DFT results

Within GGA-PBEsol, Bi2 Ta3 V1 Zr3 (P-62m, No. 189) is found to have a formation energy per atom of -0.09 eV per atom. VSn4S8Se2 (P3m1) was studied in rev-vdW-DF2, where its formation energy per atom equals -0.53 eV per atom. Within rMS-RPBEl, Hf3 S4 Te4 V1 (P3m1, No. 156) (remark: doubtful: it includes the strain energy of another functional's geometry) is found to have a formation energy per atom of -1.04 eV per atom. Within HSE, Nb2 Si6 Ta1 (I212121, No. 24) (I212121-ordered, unlike-pair fraction 33%) (remark: doubtful: it includes the strain energy of another functional's geometry) is found to have a formation energy per atom of -0.60 eV per atom. Within r²SCAN, Au1 Ga1 Sc1 (P-62m, No. 189) is found to have a formation energy per atom of -0.81 eV per atom. Ba3Sr2CaO6 (C2) was studied in MACE-MPA-0+D3(BJ) (machine-learned potential), where its formation energy per atom equals -2.84 eV per atom. Cu1 Sn1 Sr1 (P63/mmc, No. 194) was studied in PET-OMat-S (machine-learned potential), where its formation energy per atom equals -0.41 eV per atom. Co3 Cr2 (I4/mmm, No. 139) was studied in r²SCAN (remark: doubtful), where its formation energy per atom equals 0.27 eV per atom. I6 K2 Sc1 Tl1 (R3, No. 146) was studied in r²SCAN (remark: doubtful: it includes the strain energy of another functional's geometry), where its formation energy per atom equals -1.53 eV per atom. Ba2 Fe1 Hf1 O6 (Fm-3m, No. 225) was studied in LDA (remark: doubtful: it includes the strain energy of another functional's geometry), where its formation energy per atom equals -3.14 eV per atom. Within r²SCAN, Cd3 Ge5 Se2 Te6 (Cm, No. 8) (remark: doubtful: it includes the strain energy of another functional's geometry) is found to have a formation energy per atom of -0.19 eV per atom. Within SCAN, Fe1 Pt1 (Pm-3m, No. 221) (remark: not the ground state; doubtful: it includes the strain energy of another functional's geometry) is found to have a formation energy per atom of -0.29 eV per atom. In the lab, Fe1 Pt1 (P4/mmm) shows a formation enthalpy of -45.9 kJ/mol (give or take 0.02).